DFT (PBEsol) predicts that Cd3Hg2Se5 (Imm2) has a G$_{Hill}$ of 14.94 GPa, a Hill-averaged Young's modulus of 40.89 GPa, a Voigt-Reuss-Hill Poisson ratio ν$_{VRH}$ of 0.369, an aggregate compressional wave velocity V$_{P}$ of 3.302 km/s, a v$_{t}$ (polycrystal) of 1.505 km/s and a Debye temperature from elastic constants of 165.3 K.

r2SCAN meta-GGA gives BaBi$_{2}$ (Fd$\bar{3}$m) a density of 8.380 g/cm^3, a ⟨d$_{NN}$⟩ of 3.583 Å, a length of lattice vector a of 9.584 Å and a closest interatomic contact involving bismuth of 3.388 Å.

DFT (PBEsol) predicts that CaTaNbIr3 (I4/mmm) has a N(E) within ~0.4 eV of E$_{F}$ of 0.793 states/eV per atom.

DFT (PBEsol) predicts that Fe5PtZnNi3 (P4mm) has an E$_{form}$ of -0.04 eV/atom.

DFT (PBEsol) gives ZrTiMn$_{2}$Co$_{2}$ (Pc) an atomic volume of 12.8 Å3/atom.

HSE06+D3(BJ) gives alpha-arsenic (+1.5% axial strain in the [11$\bar{2}$0] direction) an atomic volume of 20.3 Å3/atom. Measurements on unstrained As (R-3m) find a volume of 21.33 Å³/atom (78 K, diffraction).

r2SCAN meta-GGA predicts that MnB$_{2}$ (manganese diboride) (P6/mmm) (remark: not the ground state) has a net spin moment of 0.97 μB per atom. When MnB2 (P6/mmm) is measured, the saturation moment per atom is 0.0833 μB (AlB2 type, bulk magnetic measurements).

DFT (PBEsol) gives rock-salt gallium(II) telluride (Fm$\bar{3}$m) (-0.5% axial strain in the [110] direction) a N(E) within ~0.2 eV of E$_{F}$ of 0.386 states/eV per atom, an average v$_{F}$ of 11.77 10⁵ m/s, an E$_{strained}$ − E$_{unstrained}$ of 0.104 meV atom⁻¹ and a longitudinal stress in uniaxial tension (+) or compression (−) of -0.268 GPa.

DFT (PBEsol) gives Eu$_{4}$Sb$_{2}$O (I4/mmm) (biaxial ε$_{∥}$ = +1.6%, (001) plane) a DOS spin polarization near E$_{F}$ of 98.40 %, a largest local spin magnetic moment μ$_{spin}$ of 6.638 μB, an E$_{strained}$ − E$_{unstrained}$ of 4.445 meV atom⁻¹ and a mean in-plane stress σ$_{∥}$ (positive = tensile) of 1.780 GPa.

mBEEF gives TaIr3Al2 (P4/mmm) (at 5 GPa) an atomic volume of 13.6 Å3/atom.

PBEsol+DMFT predicts that LaYMnRh$_{2}$ (Imm2) has a largest screened d-shell local moment in the paramagnetic phase of 3.837 μB and a highest instantaneous on-site magnetic moment of the d electrons of 3.945 μB.

SevenNet-0 (machine-learned potential) predicts that ScTi2FeO6 (R3) has an atomic volume of 11.0 Å3/atom.